Task: estimate the DFT (PBEsol) result for Bi6Cu3S10I (Pnma).
Answer: cell volume per atom 23 Å^3/atom
Experimentally, it has a volume of 23.98 Å³/atom (296 K, diffraction).

Task: estimate the r2SCANh result for Re2C (P63/mmc).
Answer: cell volume per atom 11 Å^3/atom

Q: What does DFT (PBEsol) give for ferroelectric tin hypothiodiphosphate?
A: The cell volume per atom is 22 Å^3/atom.
As measured, Sn2P2S6 (Pc) has a volume of 22.86 Å³/atom (diffraction).

Task: estimate the PBE+D3 result for rock-salt SrS (Fm-3m).
Answer: cell volume per atom 27 Å^3/atom
As measured, it has a volume of 27.14 Å³/atom (diffraction).